Simulation summary

Compound; Symmetry; Case; Theory; Remark; Result; observed
CaPt2Zn4; P42/mnm; -; DFT (r2SCAN); -; net magnetic moment 0.00 μB per atom; -
π-GdBO3; C2/c; -; hybrid DFT (HSE06); -; "theoretical least direct gap 6.88 eV; theoretical band gap with spin-orbit coupling 6.72 eV"; -
Bi4O7; P-1; -; hybrid DFT (HSE06); -; theoretical least direct gap 2.29 eV; band gap = 1.89 eV (optical gap quoted from earlier work)
NiV2O6; P42/mnm; -; r2SCAN+U; -; "largest atomic moment 1.64 μB; magnetisation 0.00 T; lead of parallel spins over the best other order -3 meV per magnetic atom"; -
SrYScTe4; Pnma; temperature: 300; DFT (r2SCAN); -; lattice thermal conductivity along c at 300 K by the Boltzmann equation in r2SCAN 1.01 W/(m K); -
ThPd5Ag2; I4/mmm; -; the Boltzmann equation for a metal (r2SCAN, scaled by Ziman's formula, with PBEsol's spin-orbit correction); -; phonon-limited resistivity at 77 K by Ziman's formula in r2SCAN, with any correction for spin-orbit coupling 3.14 μΩ cm; -
Rb2LiScF6; Fm-3m; -; HSE06 with independent particles; -; "Abbe number on HSE06's bands 97.3; electronic permittivity by independent particles on HSE06's bands 2.17; absorption coefficient at 193 nm on HSE06's bands 0 per μm"; -
Ca3CdO4; Cmmm; -; r2SCAN0; without LO-TO splitting; highest zone-center phonon frequency 501 cm⁻¹; -